Calculated properties

Experiment gives Sn (I41/amd) a volume of 27.05 Å³/atom (diffraction).
Q: What does PBE+D3(BJ) give for beta-Sn in I41/amd?
A: The volume is 27.2 Å³ per atom.

Measurements on LaTe (Fm-3m) at ambient pressure find a volume of 33.22 Å³/atom (diffraction).
Task: estimate the MACE-MPA-0 (machine-learned potential) result for rock-salt LaTe (under an applied pressure of 1.5 GPa).
Answer: volume 33.2 Å³ per atom

When K3Sb (Fm-3m) is measured, the volume is 38.29 Å³/atom (diffraction).
Q: What does DFT (r2SCAN) give for cubic K3Sb?
A: The volume is 37.8 Å³ per atom.

Q: What does DFT (PBEsol) give for NaCl-type HfC (under an applied pressure of 16 GPa)?
A: The volume is 11.5 Å³ per atom.

Measurements on B (R-3m) at ambient pressure find a volume of 7.32 Å³/atom (diffraction).
Q: What does PET-MAD-S 1.6 (machine-learned potential) give for alpha-rhombohedral B (under an applied pressure of 2.5 GPa)?
A: The volume is 7.0 Å³ per atom.

Task: estimate the PET-OMat-S (machine-learned potential) result for CuPt in P-6m2.
Answer: volume 14.0 Å³ per atom

In experiments on PdTe2 (P-3m1) at ambient pressure, the volume is 23.90 Å³/atom (113 K, diffraction).
Task: estimate the DFT (PBEsol) result for 1T-PdTe2 (under an applied pressure of 2 GPa).
Answer: volume 23.2 Å³ per atom

Experimentally, SiPt (Pnma) has a volume of 14.95 Å³/atom (diffraction).
Q: What does PET-OMAD-S (machine-learned potential) give for SiPt in Pmma?
A: The volume is 14.2 Å³ per atom.

Task: estimate the GFN1-xTB (tight binding) result for luzonite-type In0.25Ga0.75P.
Answer: volume 23.1 Å³ per atom

Q: What does DFT (PBEsol) give for K2CaF4 in I4/mmm?
A: The volume is 18.3 Å³ per atom.

Task: estimate the PET-OMAD-S+D3(BJ) (machine-learned potential) result for zinc-blende BeSe (-1.5% strain applied along the [111] axis).
Answer: volume 16.2 Å³ per atom

Experimentally, LaHg (Pm-3m) has a volume of 28.85 Å³/atom (diffraction).
Task: estimate the DFT (PBEsol) result for CsCl-type LaHg in Pm-3m.
Answer: volume 28.3 Å³ per atom

Task: estimate the MACE-MPA-0 (machine-learned potential) result for Ni3Sn-type La3Al.
Answer: volume 30.6 Å³ per atom

Task: estimate the r²SCAN+rVV10 result for NaTlS2 in R-3m.
Answer: volume 21.8 Å³ per atom

Measurements on NaI (Fm-3m) find a volume of 33.90 Å³/atom (diffraction).
Task: estimate the DFT (PBEsol) result for NaI in Fm-3m.
Answer: volume 32.6 Å³ per atom

When AgCl (Fm-3m) at ambient pressure is measured, the volume is 21.33 Å³/atom (diffraction).
Task: estimate the GFN1-xTB (tight binding) result for rock-salt AgCl in Fm-3m (at 4 GPa).
Answer: volume 20.6 Å³ per atom